Computed values

ZrSrSi2O7 (space group Cmcm, no. 63) by rigid-ion Morse (force field) => volume 13 Å³ per atom; vs measured: ZrSrSi2O7 (P21/c): volume = 13.28 Å³/atom (295 K, diffraction)
GaAgSe2 (space group P-4m2, no. 115) by LAK => volume 26 Å³ per atom; vs measured: GaAgSe2 (I-42d): volume = 24.26 Å³/atom (diffraction)
In (space group I4/mmm, no. 139) by vdW-DF3-opt1 => volume 26 Å³ per atom; vs measured: volume = 26.14 Å³/atom (diffraction)
Al2BaGe2O8 (space group P-3, no. 147) by DFT (r2SCAN) => volume 16 Å³ per atom; vs measured: Al2BaGe2O8 (C2/c): volume = 15.11 Å³/atom (diffraction)
Tl3TeBr (space group C2/m), +1.5% biaxial strain in the (100) plane by DFT (r2SCAN) => volume 37 Å³ per atom
Al5NiLa3 (space group P-62m, no. 189) by SevenNet-0 (machine-learned potential) => volume 23 Å³ per atom
InCu2TlCl6 (space group R-3, no. 148), at a pressure of 2 GPa by PET-OMat-S (machine-learned potential) => volume 26 Å³ per atom
Au2TaMg (space group P4/mmm, no. 123) by DFT (LDA) => volume 16 Å³ per atom
CuAuSrGe2 (space group I-4m2, no. 119) by DFT (r2SCAN) => volume 20 Å³ per atom
HfBi2PbO6 (space group R3, no. 146) by DFT (PBEsol) => volume 16 Å³ per atom
YLaO3 (space group P6_3/mmc, no. 194) by DFT (PBEsol) => volume 16 Å³ per atom
GeSi6C7 (space group I-4m2) by DFT (PBEsol) => volume 11 Å³ per atom